Compound & Space group & Method & Shear elastic modulus [GPa] & E [GPa] & Poisson's ratio (μ) & Theoretical density [g/cc] & Bulk modulus under hydrostatic loading [GPa] & Universal anisotropy index A^U & experiment \\
\hline
Ag$_3$BiSe$_3$ & R$\bar{3}$, no. 148 & r²SCAN+rVV10 & 17.3 & 45.1 & 0.30 & 7.62 & 37.3 & 1.5 & - \\
Sr2Ti7O16 & R-3 & DFT (r2SCAN) & 92.0 & 240 & 0.31 & 4.74 & 207 & 0.73 & - \\
AgInGeS4 & I-4 & r²SCAN+rVV10 & 13.7 & 36.6 & 0.33 & 4.16 & 35.9 & 1.6 & - \\
PrMo2Si2C & P4/mmm & DFT (r2SCAN) & 103 & 259 & 0.26 & 6.86 & 177 & 0.34 & - \\
V$_3$WCr$_2$ & P4/mmm, no. 123 & DFT (r2SCAN) & 68.8 & 181 & 0.31 & 9.14 & 161 & 0.86 & - \\
V2Te3 & C2/m & r²SCAN+rVV10 & 17.0 & 42.8 & 0.26 & 6.24 & 25.2 & 4.5 & - \\
Sr$_7$W$_4$O$_{19}$ & C2/m, no. 12 & DFT (r2SCAN) & 51.7 & 135 & 0.30 & 6.91 & 113 & 1.2 & - \\
CaTeO4 & I41/a & DFT (r2SCAN) & 41.2 & 107 & 0.29 & 4.87 & 85.2 & 0.57 & - \\
ZnZr$_4$N$_3$ & P6$_3$/mmc, no. 194 & DFT (r2SCAN) & 99.0 & 251 & 0.27 & 6.94 & 178 & 0.11 & - \\
LaNiN$_3$ & C2/m, no. 12 & DFT (r2SCAN) & 21.9 & 59.5 & 0.36 & 4.98 & 66.9 & 1.9 & - \\
Ag3MnCr2Se6 & C2/m & DFT (r2SCAN) & 19.4 & 53.6 & 0.38 & 6.63 & 74.2 & 1.9 & - \\
Sr$_3$Rh$_4$Zn$_4$ & I$\bar{4}$3m, no. 217 & DFT (r2SCAN) & 36.9 & 96.2 & 0.30 & 6.71 & 81.5 & 0.03 & - \\
Nb$_2$GaSb$_3$ & P$\bar{4}$m2, no. 115 & DFT (r2SCAN) & 84.0 & 205 & 0.22 & 8.40 & 122 & 0.16 & - \\
calcite-type InBO3 & R-3c & DFT (r2SCAN) & 77.1 & 202 & 0.31 & 5.50 & 167 & 0.61 & bulk modulus = 158 GPa (synchrotron powder XRD in a diamond anvil cell at room temperature) \\
Sr2MgHfS5 & Cmc21 & DFT (r2SCAN) & 25.8 & 63.9 & 0.24 & 4.20 & 39.3 & 0.70 & - \\
Pb3SI3Br & P21/m & r²SCAN+rVV10 & 10.2 & 26.7 & 0.31 & 6.64 & 22.7 & 0.43 & - \\